Computed values

crystal; symmetry; measured; theory; ΔE_f [eV/atom]
hexagonal scandium monosulfide; P6_3/mmc; ScS (Fm-3m): formation enthalpy = -413 kJ/mol (powder, 298 K, mass-loss Knudsen effusion); GGA-PBEsol; -1.94
brannerite-type zinc metavanadate; -; -; r²SCAN+rVV10; -2.37
trigonal Cs4HgTe2; P3m1; -; r²SCAN+rVV10; -0.96
triclinic ordered Cs0.5K0.5MoS3; P1; -; r²SCAN; -1.01
trigonal Th3PbSb2; P-3m1; -; GGA-PBEsol; -0.68
trigonal CaSn6Te2; P-3m1; -; GGA-PBEsol; -0.33
monoclinic LaGa2I5; P2_1/m; -; r²SCAN+rVV10; -1.00
hexagonal MgNbN2; P6_3/mmc; -; r²SCAN; -1.26
SrPtI6; C2/c; -; r²SCAN+rVV10; -0.82
monoclinic Li7Sn3; P2_1/m; -; r²SCAN; -0.43
cubic CoAlSi; F-43m; -; r²SCAN; -0.33
monoclinic PbSnS2; P2_1; -; r²SCAN+rVV10; -0.58
orthorhombic CsNb2HO5; Pna2_1; -; PBE0; -2.33
orthorhombic Pd5Al3; Pbam; -; r²SCAN; -0.85
monoclinic NaWO3(OH)·H2O; P2_1; -; r²SCAN+rVV10; -1.75
orthorhombic MgAuIn; Pnma; -; r²SCAN; -0.41
monoclinic AsPO4; Cc; -; r²SCAN; -1.85
hexagonal Ca3As2P; P-62m; -; r²SCAN+rVV10; -1.29
hexagonal Rb2HfBr6; P6_3mc; -; r²SCAN+rVV10; -1.85
rhombohedral SrPb(BO3)2; R-3; -; r²SCAN; -2.34
monoclinic CsSeO3; Cc; -; r²SCAN+rVV10; -1.32
hexagonal Li2RhCu; P-6m2; -; r²SCAN; -0.07
monoclinic Cs2LiLaI6; C2/m; -; r²SCAN+rVV10; -1.70
tetragonal BaPd2AuP; P4/nmm; -; r²SCAN; -0.76